Computed values

Calculations on orthorhombic ordered Cu3Si0.5Ge0.5 (space group Pmm2, no. 25) (uniaxial strain ε = -2% along [100]) with r²SCAN yield a cell volume per atom of 12 Å³/atom. With HSE06, we obtain for rhombohedral Cs3K2AgSb2 (space group R-3m, no. 166) ((10-10) in-plane biaxial strain of -2.4%) a cell volume per atom of 41 Å³/atom. Calculations on monoclinic Hf6Al2PN (space group C2/m, no. 12) with PET-OMat-S (machine-learned potential) yield a lowest Γ-point phonon frequency excluding acoustic modes (imaginary reported as negative) of 69.92 cm-1. With r²SCAN, we obtain for monoclinic Cd3SbBr3 (space group Pm, no. 6) an a-axis length of 7.361 Å, a unit-cell edge length b of 4.777 Å, a c-axis lattice parameter of 7.365 Å, a mass per unit volume of 4.548 g/cm³, an average nearest-neighbor distance of 2.701 Å and a conventional unit cell angle β of 99.96 degrees. Calculations on tetragonal Ac2Y4O8IBr (space group I4/mmm, no. 139) with HSE06 yield a calculated VBM–CBM gap of 3.2 eV. With GGA-PBEsol, we obtain for cubic CrSn (space group P213, no. 198) (remark: not the ground state) a formation energy of 0.3 eV/atom. With HSE06, we obtain for Mg2Ta2O7 (space group C2/m) (-1.5% uniaxial strain along [100], other dimensions held) a calculated lowest direct bandgap of 5.525 eV and a median photon energy hν for optical transitions of 10.53 eV. Calculations on monoclinic YCuSe2 (space group C2/m, no. 12) with HSE12s yield a lowest Γ-point phonon frequency excluding acoustic modes (imaginary reported as negative) of 66.06 cm-1. Calculations on rhombohedral WSi4C5 (space group R3m, no. 160) with MACE-MPA-0 (machine-learned potential) (remark: without LO-TO splitting) yield an ω_max(Γ) of 838 cm-1. With GGA-PBEsol, we obtain for tetragonal SrMg4Ag5 (space group P4/mmm, no. 123) an arithmetic mean of the Voigt and Reuss shear moduli of 23.40 GPa, a polycrystalline Young's modulus (Hill) of 62.01 GPa, a stiffness matrix element C11 of 69.00 GPa, a stiffness matrix element C12 of 50.32 GPa, a stiffness matrix element C13 of 51.09 GPa and a stiffness matrix element C33 of 95.73 GPa. Calculations on Ag4Cu3Al (space group I4/mmm) with GGA-PBEsol yield a stiffness matrix element C33 of 143.6 GPa, a stiffness matrix element C44 of 69.04 GPa, a VRH Poisson's ratio of 0.371, a polycrystalline longitudinal sound velocity of 4.414 km/s, a transverse elastic wave velocity in the polycrystal of 1.998 km/s and a Debye temperature from elastic constants of 275.4 K. With rVV10, we obtain for monoclinic C12H12S4 (space group P21/c, no. 14) (at 4 gigapascals) a lowest Γ-point phonon frequency excluding acoustic modes (imaginary reported as negative) of 28.92 cm-1. With rVV10, we obtain for C8H32B6CrO2 (space group P21/c) (remark: not the ground state; doubtful: a reported test of magnetic order or of stability may not show what is said of it) a net spin moment of 0.0 μB/atom. Calculations on trigonal ZrCo2Sb2 (space group P-3m1, no. 164) (at 6 gigapascals) with vdW-DF3-opt2 yield a cell volume per atom of 17 Å³/atom. With GGA-PBEsol, we obtain for rhombohedral MgCdSeTe (space group R3m, no. 160) ((10-10) in-plane biaxial strain of -2%) a cell volume per atom of 30 Å³/atom. With rigid-ion Morse (force field), we obtain for CsCl-type SrO a cell volume per atom of 15 Å³/atom. As measured, SrO (Fm-3m) has a volume of 17.01 Å³/atom (diffraction). Calculations on Ta2AlC MAX phase with r²SCAN yield an electronic density of states near the Fermi level (within about 0.2 eV) of 0.317 states/eV per atom. With HSE06+D3(BJ), we obtain for C10H5FN2 (space group P-1) a lowest Γ-point phonon frequency excluding acoustic modes (imaginary reported as negative) of 43.95 cm-1. With evGW0@PBEsol, we obtain for orthorhombic ordered In0.25Al0.75P (space group Amm2, no. 38) ((100) in-plane biaxial strain of +2%) a calculated lowest direct bandgap of 1.986 eV. Calculations on hexagonal ZrPo (space group P63/mmc, no. 194) (uniaxial strain ε = +0.5% along [1-100]) with HSE06 yield a lowest Γ-point phonon frequency excluding acoustic modes (imaginary reported as negative) of 95.28 cm-1. Calculations on orthorhombic GaB2P3 (space group Imm2, no. 44) with r²SCAN yield a formation energy of -0.3 eV/atom. Calculations on hexagonal RbAs4N3O6 (space group P6/mmm, no. 191) with rev-vdW-DF2 yield an electron band mass of 0.41 m₀. With GGA-PBEsol, we obtain for rhombohedral KInI3 (space group R-3, no. 148) a stiffness matrix element C13 of 12.14 GPa, a stiffness matrix element C33 of 16.85 GPa, a stiffness matrix element C44 of 6.50 GPa, a VRH Poisson's ratio of 0.357, a polycrystalline longitudinal sound velocity of 2.216 km/s and a transverse elastic wave velocity in the polycrystal of 1.044 km/s. With PET-OMat-S (machine-learned potential), we obtain for InSnO3 (space group P-31m) a cell volume per atom of 18 Å³/atom.